BaY2O4 in Pnma, temperature: 300 by Boltzmann equation in the hybrid HSE06 → mean lattice thermal conductivity at 300 K by the Boltzmann equation in HSE06 4.97 W/(m K), lattice thermal conductivity in its worst direction at 300 K by the Boltzmann equation in HSE06 3.09 W/(m K), ratio of the best direction's lattice thermal conductivity to the worst's at 300 K by the Boltzmann equation in HSE06 2.63, mean width of the phonons, as a share of their frequency, at 300 K by the Boltzmann equation in HSE06 2.27 %, share of the lattice thermal conductivity that is tunnelling between modes at 300 K by the Boltzmann equation in HSE06 7.93 %; vs observed: thermal conductivity 3.1 W/(m K) (orthorhombic, 298 K)
Al2GeS in I-42d, temperature: 300 by Boltzmann equation in the hybrid HSE06 → mean lattice thermal conductivity at 300 K by the Boltzmann equation in HSE06 16.13 W/(m K), lattice thermal conductivity in its worst direction at 300 K by the Boltzmann equation in HSE06 15.95 W/(m K), ratio of the best direction's lattice thermal conductivity to the worst's at 300 K by the Boltzmann equation in HSE06 1.03, mean width of the phonons, as a share of their frequency, at 300 K by the Boltzmann equation in HSE06 0.75 %, share of the lattice thermal conductivity that is tunnelling between modes at 300 K by the Boltzmann equation in HSE06 1.43 %
chalcopyrite CuGaTe2 in I-42d, temperature: 300 by Boltzmann equation in the hybrid HSE06 → mean lattice thermal conductivity at 300 K by the Boltzmann equation in HSE06 9.93 W/(m K), lattice thermal conductivity in its worst direction at 300 K by the Boltzmann equation in HSE06 9.78 W/(m K), ratio of the best direction's lattice thermal conductivity to the worst's at 300 K by the Boltzmann equation in HSE06 1.05, mean width of the phonons, as a share of their frequency, at 300 K by the Boltzmann equation in HSE06 1.06 %, share of the lattice thermal conductivity that is tunnelling between modes at 300 K by the Boltzmann equation in HSE06 1.30 %; vs observed: thermal conductivity 5.5 W/(m K) (polycrystal, 97% dense, 300 K, absolute steady-state method)
tetragonal Li$_2$CaSiO$_4$ in I$\bar{4}$2m, temperature: 300 by Boltzmann equation in the hybrid HSE06 → mean lattice thermal conductivity at 300 K by the Boltzmann equation in HSE06 6.52 W/(m K), lattice thermal conductivity in its worst direction at 300 K by the Boltzmann equation in HSE06 4.76 W/(m K), ratio of the best direction's lattice thermal conductivity to the worst's at 300 K by the Boltzmann equation in HSE06 1.55, mean width of the phonons, as a share of their frequency, at 300 K by the Boltzmann equation in HSE06 2.10 %, share of the lattice thermal conductivity that is tunnelling between modes at 300 K by the Boltzmann equation in HSE06 6.00 %
orthorhombic MgGeN$_2$, temperature: 300 by Boltzmann equation in the hybrid HSE06 → mean lattice thermal conductivity at 300 K by the Boltzmann equation in HSE06 66.93 W/(m K), lattice thermal conductivity in its worst direction at 300 K by the Boltzmann equation in HSE06 64.09 W/(m K), ratio of the best direction's lattice thermal conductivity to the worst's at 300 K by the Boltzmann equation in HSE06 1.08, mean width of the phonons, as a share of their frequency, at 300 K by the Boltzmann equation in HSE06 0.40 %, share of the lattice thermal conductivity that is tunnelling between modes at 300 K by the Boltzmann equation in HSE06 0.00 %
rutile MnF$_2$ in P4$_2$/mnm, temperature: 300 by Boltzmann equation in the hybrid HSE06 (remark: without scattering by spins) → mean lattice thermal conductivity at 300 K by the Boltzmann equation in HSE06 7.50 W/(m K), lattice thermal conductivity in its worst direction at 300 K by the Boltzmann equation in HSE06 6.49 W/(m K), ratio of the best direction's lattice thermal conductivity to the worst's at 300 K by the Boltzmann equation in HSE06 1.46; vs observed: thermal conductivity 7.7 W/(m K) (single crystal, along a, 300 K)
orthorhombic SrV$_2$O$_5$ in Pmmn, temperature: 300 by Boltzmann equation in the hybrid HSE06 (remark: without scattering by spins) → mean lattice thermal conductivity at 300 K by the Boltzmann equation in HSE06 6.39 W/(m K), lattice thermal conductivity in its worst direction at 300 K by the Boltzmann equation in HSE06 4.08 W/(m K), ratio of the best direction's lattice thermal conductivity to the worst's at 300 K by the Boltzmann equation in HSE06 2.11
tetragonal In$_2$GeTe in I$\bar{4}$2d, temperature: 300 by Boltzmann equation in the hybrid HSE06 (remark: k-mesh untested) → mean lattice thermal conductivity at 300 K by the Boltzmann equation in HSE06 5.50 W/(m K), lattice thermal conductivity in its worst direction at 300 K by the Boltzmann equation in HSE06 5.09 W/(m K), ratio of the best direction's lattice thermal conductivity to the worst's at 300 K by the Boltzmann equation in HSE06 1.12
chalcopyrite AgGaSe$_2$, temperature: 300 by Boltzmann equation in the hybrid HSE06 → mean lattice thermal conductivity at 300 K by the Boltzmann equation in HSE06 1.22 W/(m K), lattice thermal conductivity in its worst direction at 300 K by the Boltzmann equation in HSE06 1.16 W/(m K), ratio of the best direction's lattice thermal conductivity to the worst's at 300 K by the Boltzmann equation in HSE06 1.08, mean width of the phonons, as a share of their frequency, at 300 K by the Boltzmann equation in HSE06 3.97 %, share of the lattice thermal conductivity that is tunnelling between modes at 300 K by the Boltzmann equation in HSE06 9.16 %; vs observed: thermal conductivity 1.2 W/(m K) (295 K)
SmAsO4 in I41/a, temperature: 300 by Boltzmann equation in the hybrid HSE06 → mean lattice thermal conductivity at 300 K by the Boltzmann equation in HSE06 7.89 W/(m K), lattice thermal conductivity in its worst direction at 300 K by the Boltzmann equation in HSE06 6.05 W/(m K), ratio of the best direction's lattice thermal conductivity to the worst's at 300 K by the Boltzmann equation in HSE06 1.45, mean width of the phonons, as a share of their frequency, at 300 K by the Boltzmann equation in HSE06 1.16 %, share of the lattice thermal conductivity that is tunnelling between modes at 300 K by the Boltzmann equation in HSE06 2.81 %
tetragonal Mg$_2$CdZnS$_4$ in I$\bar{4}$2m, temperature: 300 by Boltzmann equation in the hybrid HSE06 → mean lattice thermal conductivity at 300 K by the Boltzmann equation in HSE06 10.57 W/(m K), lattice thermal conductivity in its worst direction at 300 K by the Boltzmann equation in HSE06 8.62 W/(m K), ratio of the best direction's lattice thermal conductivity to the worst's at 300 K by the Boltzmann equation in HSE06 1.34, mean width of the phonons, as a share of their frequency, at 300 K by the Boltzmann equation in HSE06 1.10 %, share of the lattice thermal conductivity that is tunnelling between modes at 300 K by the Boltzmann equation in HSE06 1.00 %
Ba4HfO6 in R-3c, temperature: 300 by Boltzmann equation in the hybrid HSE06 → mean lattice thermal conductivity at 300 K by the Boltzmann equation in HSE06 1.97 W/(m K), lattice thermal conductivity in its worst direction at 300 K by the Boltzmann equation in HSE06 1.67 W/(m K), ratio of the best direction's lattice thermal conductivity to the worst's at 300 K by the Boltzmann equation in HSE06 1.53, mean width of the phonons, as a share of their frequency, at 300 K by the Boltzmann equation in HSE06 3.38 %, share of the lattice thermal conductivity that is tunnelling between modes at 300 K by the Boltzmann equation in HSE06 20.17 %
monoclinic Ag$_2$In$_2$SeS$_3$ in C2, temperature: 300 by Boltzmann equation in the hybrid HSE06 → mean lattice thermal conductivity at 300 K by the Boltzmann equation in HSE06 1.52 W/(m K), lattice thermal conductivity in its worst direction at 300 K by the Boltzmann equation in HSE06 1.31 W/(m K), ratio of the best direction's lattice thermal conductivity to the worst's at 300 K by the Boltzmann equation in HSE06 1.34, mean width of the phonons, as a share of their frequency, at 300 K by the Boltzmann equation in HSE06 3.57 %, share of the lattice thermal conductivity that is tunnelling between modes at 300 K by the Boltzmann equation in HSE06 6.42 %
trigonal Sr$_2$SCl$_2$ in P$\bar{3}$m1, temperature: 300 by Boltzmann equation in the hybrid HSE06+D3 → mean lattice thermal conductivity at 300 K by the Boltzmann equation in HSE06 2.01 W/(m K), lattice thermal conductivity in its worst direction at 300 K by the Boltzmann equation in HSE06 1.85 W/(m K), ratio of the best direction's lattice thermal conductivity to the worst's at 300 K by the Boltzmann equation in HSE06 1.13, mean width of the phonons, as a share of their frequency, at 300 K by the Boltzmann equation in HSE06 4.21 %, share of the lattice thermal conductivity that is tunnelling between modes at 300 K by the Boltzmann equation in HSE06 8.37 %
monoclinic Cu$_2$MoO$_5$ in C2/m, temperature: 300 by Boltzmann equation in the hybrid HSE06 (remark: without scattering by spins) → mean lattice thermal conductivity at 300 K by the Boltzmann equation in HSE06 1.59 W/(m K), lattice thermal conductivity in its worst direction at 300 K by the Boltzmann equation in HSE06 0.87 W/(m K), ratio of the best direction's lattice thermal conductivity to the worst's at 300 K by the Boltzmann equation in HSE06 3.14
trigonal HgCdS$_2$ in P3m1, temperature: 300 by Boltzmann equation in the hybrid HSE06 → mean lattice thermal conductivity at 300 K by the Boltzmann equation in HSE06 3.29 W/(m K), lattice thermal conductivity in its worst direction at 300 K by the Boltzmann equation in HSE06 2.57 W/(m K), ratio of the best direction's lattice thermal conductivity to the worst's at 300 K by the Boltzmann equation in HSE06 1.42, mean width of the phonons, as a share of their frequency, at 300 K by the Boltzmann equation in HSE06 2.90 %, share of the lattice thermal conductivity that is tunnelling between modes at 300 K by the Boltzmann equation in HSE06 3.00 %